cubic Co5Zn8 in I-43m by r2SCAN -> volume per atom 12.5 Å^3/atom
tetragonal LiTaAl2 in P4/mmm by r2SCAN -> volume per atom 15.3 Å^3/atom
trigonal ScAl3N4 in P3m1 by HSE06 -> volume per atom 10.9 Å^3/atom
tetragonal Fe8Ga in I4/mmm by r2SCAN -> volume per atom 12.0 Å^3/atom
cubic Bi2O3 in I213 by HSE06 -> volume per atom 18.3 Å^3/atom; vs lab value: Bi2O3 (P-421c): volume 16.91 Å³/atom (diffraction)
Y2ThNi2 in C2/m by r2SCAN -> volume per atom 23.4 Å^3/atom
SrCaLa2Sb2Te2 in I4/mmm by r2SCAN -> volume per atom 35.3 Å^3/atom
rhombohedral CsSc2Hf2N5 in R-3m by r2SCAN -> volume per atom 13.7 Å^3/atom